formula	space group	system	method	remark	result	lab value
Ca1 I6 Sr2	C2/m, #12	two-dimensional (2D) nanosheet, 1L	HISS	-	calculated Eg 5.63 eV	-
Mg4 Se4 Sn1 Te1	Cm, #8	-	DFT (r2SCAN)	-	mean atomic volume 29.2 A^3/atom	-
Hf2 S1 Se7 Ti2	P3m1, #156	-	DFT (LDA)	doubtful: the average over energy may be far from the value at the Fermi level itself, and can even change the other way	density of electronic states g(E) within roughly 0.4 eV on either side of the Fermi level 0.289 states/eV per atom	-
Hf3TiS7Se	Cm	neutral S vacancy (site 3 of 7), 36-atom cell	rVV10	-	total spin moment ms of the cell 1.984 Bohr magnetons; largest local spin magnetic moment μ_spin 0.407 Bohr magnetons	-
hexagonal CrSi₂	-	ruthenium dopant on a silicon site, 1 out of 18	DFT (LDA)	doubtful: it includes the strain energy of another functional's geometry	energy of substitution 2.26 eV	-
Fr2 Se1	-	(110)-cut slab, ~15 Å thick, outermost Fr replaced by K	HSE12	-	calculated Eg^dir 2.347 eV	-
ordered Mg₀.₅Zn₀.₅Se	I4̄2d, #122	-	DFT (r2SCAN)	-	mean atomic volume 24.4 A^3/atom	-
Zr4RhGe	I422	(100) surface, 9.8 Å film	HISS+SOC	-	calculated Eg 0.00 eV	-
Ni7 V1	Fm3̄m, #225	neutral vanadium-on-nickel antisite (next to 12 Ni), cell size N_atoms = 32	DFT (r2SCAN)	-	density of electronic states g(E) within roughly 0.4 eV on either side of the Fermi level 1.050 states/eV per atom; spin polarization near EF -39.73 %; total spin moment ms of the cell 4.464 Bohr magnetons; largest local spin magnetic moment μ_spin 0.822 Bohr magnetons	-
Mg2HfTi3O10	Cm	V substituting for Ti (site 3 of 3), 16.7% V	optB86b-vdW+U	-	total spin moment ms of the cell 0.999 Bohr magnetons; largest local spin magnetic moment μ_spin 1.012 Bohr magnetons	-
Ag3 Cu7	P4mm, #99	-	MEAM (force field)	-	B0 135 GPa	-
Mg2 S1 Se4 Zn3	Imm2, #44	beryllium dopant on a magnesium site (next to 4 Se), 1 out of 10	hybrid DFT (HSE06)	-	calculated largest gap near EF 2.839 eV; calculated occupied-unoccupied gap 2.839 eV	-
Ni2 Si3	P6₃/mmc, #194	platinum dopant on a nickel site, 1 out of 12	BLYP	-	density of electronic states g(E) within roughly 0.4 eV on either side of the Fermi level 0.274 states/eV per atom	-
Au4 S3 Tl2	Pmmn, #59	-	evGW0@r2SCAN	-	calculated largest gap near EF 1.489 eV; calculated occupied-unoccupied gap 1.489 eV	Au4 S3 Tl2 (phase not stated): band gap 1.63 eV (direct)
Cu1 Ni1 Pd1	I4mm, #107	(110) surface, 7.5 Å slab	DFT (r2SCAN)	-	work function Φ 4.74 eV	-
AgGaO2	Pna21	-	hybrid DFT (HSE06)	-	mean atomic volume 13.8 A^3/atom	volume 13.59 Å³/atom (293 K, diffraction)